crystal	symmetry	system	measured	method	remark	result
Ba2 Nb1 O6 Ti1	P4/mmm	-	-	SevenNet-l3i5 (machine-learned potential)	without LO-TO splitting	maximum zone-center phonon frequency (no LO-TO splitting) 504 1/cm
fluorite-type MgF2	Fm-3m	-	MgF2 (rutile, P42/mnm): electronic permittivity 1.9	r²SCAN	-	min. optical phonon freq. at Γ (imag. as negative) 256.7 1/cm; relative permittivity εr (electronic contribution, averaged over directions) 2.061
Co1 Fe2 Ir3 Pt2	Pmm2	(010)-plane biaxial strain: -2%	-	PBEsol	-	mean density of states in a window of roughly ±0.2 eV centred on EF 1.126 states/eV per atom; degree of spin polarisation around EF 0.00 %; maximum local spin moment 2.775 μ_B; strain energy per atom 14.85 meV atom⁻¹; average in-plane stress (tensile positive) -9.071 GPa
W3HfS8	P-6m2	-1% biaxial strain in the (0001) plane	-	PBE+D3(BJ)	-	εzz (z normal to the (0001) plane) 0.286 %
Nb1 Se4 W1	P-3m1	-	-	PBE	-	mean density of states in a window of roughly ±0.4 eV centred on EF 0.385 states/eV per atom
B2 NiAl	Pm-3m	P = 3 GPa	NiAl (CsCl structure, Pm-3m) at ambient pressure: band gap 0 eV (metallic, no gap)	PBEsol	-	theoretical electronic band gap 0.00 eV
ordered Si0.5Ge0.5	P-6m2	under biaxial strain of +2.4% in the (10-10) plane, other dimensions fixed	-	CHGNet 0.3.0 (machine-learned potential)	-	min. optical phonon freq. at Γ (imag. as negative) 34.54 1/cm
corundum-type In2O3	-	-	optical gap 3.08 eV (rhombohedral (corundum-type), from the matched diffraction card and hexagonal indexing, powder, UV-visible absorption)	HSE06@PBE	-	theoretical electronic band gap 2.64 eV
Mg1 O6 Si2 Zn1	Cm	+2% strain applied along the [010] axis	-	optB88-vdW	-	theoretical electronic band gap 3.66 eV
ordered ZnSe0.5Te0.5	R3m	-	-	SevenNet-l3i5 (machine-learned potential)	without LO-TO splitting	maximum zone-center phonon frequency (no LO-TO splitting) 193 1/cm
zinc-blende AlP	F-43m	-1.2% biaxial strain in the (110) plane	-	PBE+D3(BJ)	-	volume 19.9 Å³ per atom
CuBiSeCl2	Cmcm	-	-	MS2	doubtful: it includes the strain energy of another functional's geometry	enthalpy of formation -0.53 eV per atom